{"formula": "Cu2HfSi2", "sg": "P4/nmm", "xc": "r2SCAN", "volume per atom [Å3/atom]": 14}
{"formula": "GaHgInS4", "sg": "I-4", "measured": "GaHgInS4 (phase not stated): band gap = 2.3 eV (hexagonal)", "xc": "G0W0@r2SCAN", "calculated electronic energy gap E_g in the G0W0 approximation [eV]": 2.67}
{"formula": "D024 Pd3Zr(0001) surface", "sg": "P6_3/mmc", "xc": "RPA, on RPBE's structures", "E_ads(H) from the RPA [eV]": -0.57}
{"formula": "LaPd2(10-11) surface", "sg": "P6/mmm", "xc": "PBE", "E_vac − E_F [eV]": 3.5}
{"formula": "NiAs-type titanium monosulfide", "measured": "density = 4.46 g/cm³", "xc": "PBE", "crystal density [g/cc]": 4.47, "energy above the convex hull of competing phases [meV/atom]": 49, "cohesive energy [eV/atom]": 5.61, "DOS at the Fermi level [per eV per atom]": 0.70}
{"formula": "tantalum-doped WS2 with a dopant concentration of 10^20.54 cm⁻³, grown at 1100 °C and anion share 0.6", "xc": "HSE06 with charged-cell correction", "acceptor ionization energy [eV]": 0.189}
{"formula": "Rb2NiF6", "sg": "Fm-3m", "xc": "DD-r2SCANH with spin-orbit coupling", "E_g^dir − E_g (DD-r2SCANH) [eV]": 0.02}
{"formula": "LiSbO3 (lithium antimonate)", "sg": "Fddd", "xc": "r2SCAN", "crystal density [g/cc]": 5.07, "energy above the convex hull of competing phases [meV/atom]": 18, "cohesive energy [eV/atom]": 4.36}
{"formula": "O8S2Si", "sg": "P-3", "case": "scheme: MBD, parts: layers", "xc": "HSE06+TS (on r2SCAN+D4's structures)", "E_exf (HSE06+TS) [meV/Å^2]": 11.3}
{"formula": "AlN: AlN with 1 C added, and 1 Al and 2 N removed, in charge state +1, structure 9722b8", "xc": "Our DFT code (PBEsol)", "energy referenced to the starting point [eV]": -1.57}
{"formula": "⅔ CH3 + ⅓ As on Si(111) at −3% strain", "xc": "VASP (PBE)", "remark": "counted from the hydrogen-terminated face", "change in surface stress [N/m]": 1.38}
{"formula": "AlB", "sg": "P-3m1", "xc": "r2SCAN", "K [GPa]": 147, "modulus of rigidity (G) [GPa]": 84, "Young's modulus (Y) [GPa]": 212}
{"formula": "CuS2Zn(1 0 0) surface", "sg": "P-4m2", "xc": "RPBE", "RPBE adsorption energy of H [eV]": -0.56}
{"formula": "SiO2 with ATO topology at 310 K and 1 bar", "case": "Xe alone", "xc": "VASP (rev-vdW-DF2)", "−ΔH_ads [kJ mol⁻¹]": 35.7, "activation barrier for diffusion in the crystal [RT]": 0.688, "log10 of the Henry's law constant in mmol/(g bar)": 1.90}
{"formula": "Rh/Cu/Ru(0001) surface", "xc": "Our DFT code (PBE)", "d-band center [eV]": -1.53, "lowest energy of exchange with the subsurface layer [eV]": -0.61, "η(ORR) [V]": 1.26, "hydrogen overpotential [V]": 0.54, "electrochemical dissolution potential [V]": 0.667}
{"formula": "Ba2GeS4", "sg": "P2_1/m", "case": "P on the S site", "xc": "the study of a defect (r2SCAN+rVV10, against HSE06's band edges)", "defect formation energy at mid-gap under the most favorable growth conditions [eV]": 1.27}
{"formula": "antiferrodistortive strontium titanate", "measured": "SrTiO3 (cubic perovskite, Pm-3m): density = 5.118 g/cm³ (ceramic, X-ray (theoretical) density from measured unit cell volume, X-ray diffraction)", "xc": "r2SCAN", "crystal density [g/cc]": 5.11, "energy above the convex hull of competing phases [meV/atom]": -47, "cohesive energy [eV/atom]": 6.45}
{"formula": "GaNi", "sg": "P2_13", "measured": "GaNi (Pm-3m): volume = 12.02 Å³/atom (diffraction)", "xc": "r2SCAN", "volume per atom [Å3/atom]": 12}
{"formula": "Ir3La2Li", "sg": "R-3m", "xc": "PBE", "crystal density [g/cc]": 12.57, "energy above the convex hull of competing phases [meV/atom]": 29, "cohesive energy [eV/atom]": 5.90, "DOS at the Fermi level [per eV per atom]": 0.61}
{"formula": "MgN2Zn2", "sg": "Pmna", "xc": "r2SCAN", "crystal density [g/cc]": 5.18, "cohesive energy [eV/atom]": 3.13}
{"formula": "Au3Sc2(0 0 1) surface", "sg": "I4/mmm", "xc": "r2SCAN", "E_vac − E_F [eV]": 4.7}
{"formula": "BaAuSn3", "sg": "I4mm", "case": "(100) surface", "xc": "PBE", "surface energy per unit area [J/m²]": 0.5}
{"formula": "Ga9Al7O24", "sg": "R3", "xc": "r2SCAN", "crystal density [g/cc]": 5.47, "energy above the convex hull of competing phases [meV/atom]": 17, "cohesive energy [eV/atom]": 5.58}
{"formula": "BaAlAc3Te3", "sg": "Pm-3m", "xc": "r2SCAN+rVV10", "crystal density [g/cc]": 6.60, "energy above the convex hull of competing phases [meV/atom]": 24, "cohesive energy [eV/atom]": 4.61, "DOS at the Fermi level [per eV per atom]": 0.28}